Calculated properties

Formula, Symmetry, Case, Method, V/N [Å^3/atom], measured
W2PbBaO8, I-4, -, PET-MAD-S 1.6 (machine-learned potential), 15.9, -
Al2NP, P3m1, P = 15 GPa, DFT (PBE), 13.7, -
AlGaYN3, Cm, +3% [100] uniaxial strain, DFT (PBE), 13.2, -
β-MoB, Cmcm, at 10 GPa, DFT (PBE), 10.1, MoB (I41/amd) at ambient pressure: volume = 10.23 Å³/atom (diffraction)